We ran PBE+D3 on In2GaAlN4 (I-4) (-1.5% biaxial strain in the (001) plane) and found that its computed band gap is 1.0 eV.
When TaTiN2 (P4/mmm, #123) is calculated with PET-OMAD-S (machine-learned potential), the formation energy is -1.6 eV/atom.
When ZnNi4O5 (Immm, #71) (under biaxial strain of +1% in the (001) plane) is calculated with GGA-PBE, the longest distance from Ni to its first shell of neighbours is 2.142 Å and the strain normal to the (001) plane is -1.045 %.
We ran rev-vdW-DF2 on PbSi3C3Sn (P3m1) and found that its density of states within about 0.2 eV of the Fermi level is 0.229 states/eV per atom.
We ran SevenNet-0 (machine-learned potential) on NiPtAg2 (P3m1, #156) and found that its formation energy is 0.1 eV/atom.
We ran LDA on SnZrPb2O6 (R3m, #160) (under biaxial strain of +0.8% in the (0001) plane) and found that its hole mass (harmonic mean over directions) is 0.835 m_e, its energy relative to the unstrained cell is 1.251 meV/atom and its mean in-plane stress, positive in tension is 2.232 GPa.
We ran LAK on α-lithium iron phosphate (under biaxial strain of -1% in the (001) plane) and found that its computed band gap is 1.2 eV.
In the lab, unstrained CaSe (NaCl type, Fm-3m) shows a band gap of 3.85 eV (single crystal, 2 K, indirect, X conduction band to Gamma valence band). We ran PBE0 on rock salt calcium selenide (Fm-3m, #225) ([111] axis strained uniaxially by +2.4%) and found that its computed band gap is 3.7 eV.
When WCa2TeO8 (I-4, #82) (under biaxial strain of -1% in the (100) plane) is calculated with GGA-PBEsol (remark: doubtful), the hole mass (harmonic mean over directions) is 3.255 m_e.
We ran PET-OMat-S (machine-learned potential) on Mo3WZr2N6 (P3m1, #156) (under biaxial strain of -1% in the (11-20) plane) and found that its energy relative to the unstrained cell is 3.973 meV/atom and its mean in-plane stress, positive in tension is -5.929 GPa.
We ran GGA-PBE on HgCdTe2 (P3m1, #156) and found that its formation energy is -0.3 eV/atom.
When Nb3TaO8 (C2/m, #12) ([100] axis strained uniaxially by +2%) is calculated with MACE-MPA-0 (machine-learned potential), the energy relative to the unstrained cell is 2.078 meV/atom and the uniaxial stress, positive in tension is 2.840 GPa.
We ran MS2 on pyrite iridium ditelluride and found that its density of states within about 0.4 eV of the Fermi level is 0.667 states/eV per atom.
When AlSc3YN5 (R3m, #160) is calculated with GGA-PBE (remark: doubtful: the gap is so narrow that the bands may be crossed or inverted), the computed band gap is 0.1 eV.
We ran GGA-PBE on antiperovskite Sc3BIn (Pm-3m, #221) and found that its formation energy is -0.4 eV/atom.
When ScSi2NbO8 (I-4m2, #119) is calculated with GGA-PBE (remark: doubtful: it includes the strain energy of another functional's geometry), the formation energy is -2.9 eV/atom.
When NiPd2PtGe4 (Pm, #6) is calculated with AM05, the volume is 15 Å³/atom.
When Ga2AlN3 (Cmc21, #36) ([010] axis strained uniaxially by +1.2%) is calculated with GGA-PBEsol, the longest distance from N to its first shell of neighbours is 1.956 Å and the mean transverse strain is -0.293 %.
When Al2AsP (P3m1, #156) (under biaxial strain of -1.5% in the (10-10) plane) is calculated with HSE06@PBE, the computed band gap is 2.2 eV.
When Sn4Ag2HfCa (P4/mmm, #123) is calculated with rSCAN (remark: doubtful), the density of states within about 0.2 eV of the Fermi level is 0.387 states/eV per atom.
When unstrained CdTe (F-43m) is measured, the volume is 34.01 Å³/atom (diffraction). We ran revPBE on wurtzite CdTe (P63mc) (+2% biaxial strain in the (0001) plane) and found that its volume is 38 Å³/atom.
When LuOs3B2 (P6/mmm) is calculated with r²SCAN, the density of states within about 0.2 eV of the Fermi level is 0.497 states/eV per atom.
We ran MACE-MPA-0 (machine-learned potential) on Hg2CuMn (P4/mmm, #123) and found that its formation energy is 0.2 eV/atom.
We ran MACE-MPA-0 (machine-learned potential) on AlIn2ScO6 (R3, #146) ([0001] axis strained uniaxially by +1%) and found that its energy relative to the unstrained cell is 0.708 meV/atom and its uniaxial stress, positive in tension is 1.968 GPa.
We ran GW (G₀W₀@PBE) on In2PAs (P-4m2, #115) and found that its computed smallest direct gap is 0.616 eV.
We ran MACE-MPA-0 (machine-learned potential) on Al7Cu3Ni4 (P3m1, #156) and found that its bulk modulus is 112 GPa.
Experiment gives CoGe (Ni3Sn4 type, C2/m) a density of 8.24 g/cm³ (pycnometric). We ran GGA-PBEsol on cobalt monogermanide (Pm-3m, #221) and found that its density is 9.080 g/cm³, its mean distance to the nearest neighbour is 2.500 Å, its lattice constant a is 2.887 Å and its shortest distance from Co to another atom is 2.500 Å.
We ran GGA-PBE on Re2AuLiO8 (I-4, #82) (remark: doubtful: it includes the strain energy of another functional's geometry) and found that its formation energy is -1.4 eV/atom.
We ran MACE-MPA-0 (machine-learned potential) on AlSc3GaN5 (R3m, #160) and found that its shear modulus (Hill average) is 122.8 GPa, its Young's modulus (Hill average) is 308.9 GPa, its elastic constant C11 is 412.9 GPa, its elastic constant C12 is 141.2 GPa, its elastic constant C13 is 89.44 GPa and its elastic constant C33 is 445.4 GPa.
When MoHf2N3 (Immm, #71) (under 12 GPa pressure) is calculated with r²SCAN, the lattice constant a is 3.098 Å, the lattice constant b is 4.407 Å, the lattice constant c is 9.392 Å, the density is 12.82 g/cm³ and the mean distance to the nearest neighbour is 2.177 Å.
When GeSi2 (Imma, #74) (under 4.5 GPa pressure) is calculated with Tersoff (force field) (remark: without LO-TO splitting), the highest zone-center phonon frequency is 565 cm-1.
We ran rVV10 on MoWO6 (P21/m, #11) (under biaxial strain of +2% in the (001) plane) and found that its volume is 13 Å³/atom.